Computed values

- trigonal ordered Mg0.25Zn0.75O (P3m1), -2% biaxial strain in the (0001) plane: DFT (LDA) volume 11.3 Å³/atom
- cubic perovskite SrTiO3, +1.5% uniaxial strain along [001]: PET-OMat-S (machine-learned potential) volume 12.4 Å³/atom; vs experimental value: unstrained SrTiO3 (Pm-3m): volume 11.91 Å³/atom (diffraction)
- hexagonal Hf3Ru3As2P (P-6), +1.5% biaxial strain in the (11-20) plane: DFT-PBEsol volume 15.8 Å³/atom
- tetragonal ordered Hf0.5Zr0.5O2 (P-4m2), +2.4% uniaxial strain along [001]: DFT-PBEsol volume 11.2 Å³/atom
- trigonal ordered Mg0.5Zn0.5Te (P3m1), -0.8% biaxial strain in the (0001) plane: CHGNet 0.3.0 (machine-learned potential) volume 31.6 Å³/atom
- tetragonal Ba3Sn2Te7 (I4/mmm): PET-MAD-S 1.6 (machine-learned potential) volume 37.7 Å³/atom
- orthorhombic Al3P2As (Imm2), -0.75% uniaxial strain along [001]: PET-OMat-S (machine-learned potential) volume 21.7 Å³/atom
- AgCuPdSn (Pm), -1.2% biaxial strain in the (100) plane: DFT-r2SCAN volume 16.2 Å³/atom
- Ba4HfSnPb2O12 (P4/mmm): MACE-MPA-0 (machine-learned potential) volume 15.6 Å³/atom
- β-BaZrP2O8: PET-OMat-S (machine-learned potential) volume 15.6 Å³/atom
- trigonal Sn2GeSe3 (P-3m1), -1.5% biaxial strain in the (10-10) plane: PET-OMAD-S (machine-learned potential) volume 24.3 Å³/atom
- rhombohedral LaLuAl2O6 (R32): DFT-PBEsol volume 10.5 Å³/atom
- tetragonal HfTi3NbN5 (I4mm): DFT-r2SCAN volume 10.3 Å³/atom
- NaSc2FeO6 (R-3): DFT-r2SCAN volume 11.4 Å³/atom
- rhombohedral Bi2Te3 (R-3m), -1.5% biaxial strain in the (0001) plane: DFT (LDA) volume 32.7 Å³/atom; vs experimental value: unstrained Bi2Te3 (R-3m): volume 33.95 Å³/atom (diffraction)
- hexagonal LaFe3Sn2 (P6/mmm), +1.6% biaxial strain in the (0001) plane: WC volume 19.3 Å³/atom